Simulation summary

crystal; symmetry; system; expt.; theory; remark; result
tetrataenite (NiFe); -; at 5 GPa; NiFe (P4/mmm) at ambient pressure: volume = 11.49 Å³/atom (diffraction); EAM (force field); -; mean atomic volume 10.2 Å³ per atom
δ-HfN; -; -; bulk modulus = 260 GPa; SevenNet-l3i5 (machine-learned potential); -; bulk elastic modulus 260 GPa
Cr5Te8; P-3m1; +1% biaxial strain in the (0001) plane; unstrained CrTe1.6 (alloy, C2/m): saturation moment per atom = 0.9231 μB (saturation magnetization); PBE; -; net magnetic moment μ 1.10 μ_B/atom
MnFeIn4O8; F-43m; +2% biaxial strain in the (001) plane, other dimensions held; -; PBEsol; not the ground state; net magnetic moment μ 0.65 μ_B/atom